Simulation summary

YFe₃ (space group R3̄m) by LDA => Y spin magnetic moment ms 0.16 μB, Fe spin magnetic moment ms 1.71 μB [expt.: ordered moment 1.77 μB (polycrystal, for Fe, 2 K, mean over Fe sites)]